Computed values

crystal; symmetry; system; functional; remark; highest zone-center phonon frequency [cm⁻¹]; experiment
Ca4OS3; Pmn2_1, No. 31; [100], [010] shear strain component = +1.2%; PET-MAD-S 1.6 (machine-learned potential); without LO-TO splitting; 375; -
YHTeSe; Pm; -; HSE06+D3; without LO-TO splitting; 2406; -
Ag2CaZn2; I4/mmm, No. 139; -; HSE06; without LO-TO splitting; 200; -
SO3; P21/c; +3% shear strain between [001] and [010]; SevenNet-l3i5+D3(BJ) (machine-learned potential); without LO-TO splitting; 1431; -
delta′-NTi2; -; biaxially strained by -3% in the (100) plane; LDA; without LO-TO splitting; 751; -
Ba2BiO6Ta; C2/m, No. 12; -; r²SCAN; without LO-TO splitting; 774; -
ordered GaAs0.5Sb0.5; Cm, No. 8; -1.5% uniaxial strain parallel to [100]; r²SCAN; without LO-TO splitting; 262; -
orthorhombic CdP2; -; -; PET-OMAD-S (machine-learned potential); without LO-TO splitting; 458; CdP2 (P43212): highest zone-centre phonon 465.7 cm⁻¹ (single crystal, infrared reflectance)
AgHgLiS4Si; I-4, No. 82; keeping the AgLiHgSiSe4 lattice; Hartree-Fock+SOC; without LO-TO splitting; 488; -
AgTlSe2; R-3m; -; LDA; without LO-TO splitting; 143; -
Lu3O4S3Sc; Amm2, No. 38; -; r²SCAN; without LO-TO splitting; 577; -
H6PdPt; R-3, No. 148; -; PBEsol; without LO-TO splitting; 1983; -
VMo3N4; P-3m1; -; PBEsol; without LO-TO splitting; 624; -
alpha-ThSi2-type LaSi2; -; -; HSE06; without LO-TO splitting; 452; -
As6B2GaIn3; P3m1, No. 156; -; r²SCAN; without LO-TO splitting; 646; -
Co3TaTi4; P4/mmm, No. 123; -0.8% uniaxial strain parallel to [110]; PET-OMat-S (machine-learned potential); without LO-TO splitting; 303; -